Compound; Space group; Case; Method; Remark; Result; measured
CaCu5; P6/mmm, #191; Zr substitutional on Ca, 1 of 6 replaced; PET-MAD-S 1.6 (machine-learned potential); -; ΔE_sub 0.50 eV; -
AlN; P-6m2, #187; nanosheet, thickness 1 layer; HSE06@PBE; -; theoretical E_gap 4.04 eV; bulk AlN (adamantine, P63mc): band gap = 6.2 eV (300 K)
Ti2WAl9; P4/mmm, #123; -; GGA-PBEsol; -; near-Fermi-level density of states (DOS, window half-width ≈ 0.4 eV) 0.598 states/eV per atom; -
ordered HgTe0.25S0.75; P-43m, #215; -; LDA; -; bulk modulus B 60 GPa; -
TiS2; P-3m1, #164; neutral interstitial H, periodic cell with 27 atoms; LDA; doubtful; near-Fermi-level density of states (DOS, window half-width ≈ 0.4 eV) 0.265 states/eV per atom; -
Hg3Zn2Se2Te3; R3m, #160; -; LDA; doubtful: it includes the strain energy of another functional's geometry; E_form -0.19 eV atom⁻¹; -
Fe(111) slab; Fm-3m, #225; t_film = 7.9 Å; GGA-PBEsol; doubtful; surface energy σ 3.23 J/m^2; Fe (δ, Im-3m): mean surface energy = 1.91 J/m² (at melting point, in argon, zero creep)
InGaCuO4; R3m, #160; neutral O vacancy defect (next to 1 Ga), pure-element reservoirs, 28-atom supercell; GGA-PBE; -; ΔE_f 3.03 eV; -
WMoSe4; Pmmn; sheet, 1 layer; HSE06@PBE; -; theoretical minimum direct band gap 2.009 eV; bulk WMoSe4 (alloy, P63/mmc): smallest direct gap = 1.6 eV (80 K, reflectance)
andalusite (Al2SiO5); -; Ga substitutional on Al (6-fold site), 1 of 8 replaced; HSE06@PBE; -; "theoretical largest spacing between adjacent energy levels near the Fermi level 6.583 eV; theoretical electronic gap between occupied and empty levels 6.583 eV"; undoped Al2SiO5 (andalusite, Pnnm): band gap = 9.2 eV (300 K, normal-incidence specular reflectance)
YInN2; P4/mmm; -; rev-vdW-DF2; doubtful: the pseudopotential, basis or grid may have caused an error; maximum phonon frequency at Γ (simulation cell) 525.5 cm⁻¹; -
β-GaSe; -; nanosheet, thickness 1 layer; r²SCAN+D4; doubtful: it includes the strain energy of another functional's geometry; E_form -0.63 eV atom⁻¹; -